First-principles data

1. C$_{30}$H$_{32}$N$_{2}$O$_{2}$ [P$\bar{1}$, triclinic]: DD-RSH-CAM calculated band gap 2.2 eV
2. BaCa3Pt6Cu2 [R3m]: DFT-HSE06 calculated band gap 0.0 eV
3. ScPtAg2 [P4/mmm]: DFT-HSE06 calculated band gap 0.0 eV
4. ordered TlOCl$_{0.5}$Br$_{0.5}$ [Pmm2, orthorhombic]: HSE06+D3 calculated band gap 1.8 eV
5. AuCsO [Cmcm, orthorhombic]: DFT-PBEsol calculated band gap 1.5 eV
6. SrPbO2 [P-3m1], on the lattice of BaSrO2: DSH calculated band gap 2.3 eV
7. GaFe$_{3}$ [Pm$\bar{3}$n, cubic]: DFT (LDA) calculated band gap 0.0 eV
8. NaFeAlH6 [P312], +1.5% biaxial strain in the (0001) plane, other dimensions held: DFT-PBEsol calculated band gap 1.2 eV
9. Ga$_{3}$ZnFe$_{4}$ [R$\bar{3}$m, rhombohedral], -2.4% strain along [1$\bar{1}$00], no Poisson relaxation: DFT-HSE06 calculated band gap 0.0 eV
10. In$_{2}$Ag$_{3}$Cu$_{3}$ [R$\bar{3}$m, rhombohedral], (10$\bar{1}$0) plane strained biaxially by +3%: DFT-r2SCAN calculated band gap 0.0 eV
11. AsS [Cmc2$_{1}$, orthorhombic]: HSE06+D3(BJ) calculated band gap 0.0 eV [experiment: AsS (α-realgar, P21/c): band gap = 2.4 eV]
12. Ti2VAu [Ama2]: DFT-r2SCAN calculated band gap 0.0 eV
13. AgZnPS2O2 [C2]: DFT-r2SCAN calculated band gap 2.4 eV
14. AlGaO$_{3}$ [Pnma, orthorhombic], in the ScAlO$_{3}$ lattice: DFT-r2SCAN calculated band gap 2.9 eV [experiment: AlGaO3 (alloy, R-3c): band gap = 6.45 eV (film, XPS energy-loss onset)]
15. Sn$_{3}$Ni$_{3}$Pd [Cm, monoclinic]: DFT-HSE06 calculated band gap 0.0 eV
16. Sn$_{2}$FeZr$_{4}$Hf$_{2}$ [Amm2, orthorhombic]: rVV10 calculated band gap 0.0 eV
17. PtRu$_{3}$Zr$_{2}$Si$_{2}$Ge [Amm2, orthorhombic]: DFT-r2SCAN calculated band gap 0.0 eV
18. Au2ZnGa3 [P42/mcm]: DFT-PBEsol calculated band gap 0.0 eV
19. TiCdN$_{2}$ [I$\bar{4}$2d, tetragonal]: DFT-PBEsol calculated band gap 1.8 eV
20. Hg3ZnS2Te2 [P3m1], +2.4% biaxial strain in the (0001) plane, other dimensions held: DFT-PBEsol calculated band gap 0.0 eV
21. C$_{32}$H$_{30}$O$_{8}$S$_{2}$ [P$\bar{1}$, triclinic], external pressure of 1 GPa: HISS calculated band gap 1.3 eV
22. Ni$_{2}$RhIr$_{7}$ [P3m1, trigonal]: DFT-HSE06 calculated band gap 0.0 eV
23. MgCd3Te4 [Amm2]: rev-vdW-DF2 calculated band gap 0.9 eV
24. CF$_{4}$ [C2/c, monoclinic], external pressure of 8 GPa: HSE06+D3 calculated band gap 13.0 eV
25. Hf$_{3}$Si$_{2}$GeN$_{8}$ [Cm, monoclinic], external pressure of 10 GPa: SCAN+rVV10 calculated band gap 1.1 eV
26. Cs$_{3}$Cl$_{2}$Br [P$\bar{6}$m2, hexagonal], uniaxial strain ∥ [0001]: -0.8%: HSE06@PBE calculated band gap 5.7 eV
27. C28H18N6 [P-1]: r2SCAN+D3(BJ) calculated band gap 0.2 eV
28. Ag$_{3}$Ni$_{4}$Co [P4mm, tetragonal], under biaxial strain of +3% in the (100) plane, other dimensions fixed: DFT-PBEsol calculated band gap 0.0 eV
29. GaAs$_{5}$Se$_{6}$Te$_{3}$ [P3m1, trigonal], (0001) plane strained biaxially by -1.5%: rev-vdW-DF2 calculated band gap 0.0 eV
30. Na$_{5}$PO$_{4}$Te [P4/nmm, tetragonal]: HSEsol+SOC calculated band gap 3.5 eV
31. delafossite PdCoO2 [R-3m], -2% uniaxial strain along [0001]: DFT-HSE06 calculated band gap 0.0 eV [experiment: unstrained PdCoO2 (R-3m): band gap = 0 eV (a metal, no gap)]
32. MoS$_{3}$ [P$\bar{4}$2$_{1}$m, tetragonal]: DFT-HSE06 calculated band gap 0.0 eV